MnRuAs (P-62m): theory against experiment

Lattice constant c: calculated: PBE 3.614 Å; PBEsol 3.57 Å | experiment: 3.614 Å (diffraction)
Lattice constant a: calculated: PBEsol 6.442 Å; PBE 6.521 Å | experiment: 6.518 Å; 6.516 Å (diffraction)
Net moment: calculated: LDA 1.3 μB/atom; PBE+rVV10L 1.334 μB/atom; PBE 1.326 μB/atom; PBEsol 1.306 μB/atom; LAK 1.372 μB/atom; r²SCAN+rVV10 1.367 μB/atom; r²SCAN 1.354 μB/atom; revPBE 1.327 μB/atom | experiment: 1.3 μB (saturation moment per atom, Fe2P type)
Volume: calculated: r²SCAN+rVV10 14.61 Å³/atom; MACE-MPA-0 (machine-learned potential) 14.96 Å³/atom; SevenNet-l3i5 (machine-learned potential) 14.89 Å³/atom; PBE 14.8 Å³/atom; LAK 15.29 Å³/atom; r²SCAN 14.76 Å³/atom; PBEsol 14.25 Å³/atom; SevenNet-0 (machine-learned potential) 14.9 Å³/atom | experiment: 14.76 Å³/atom (diffraction)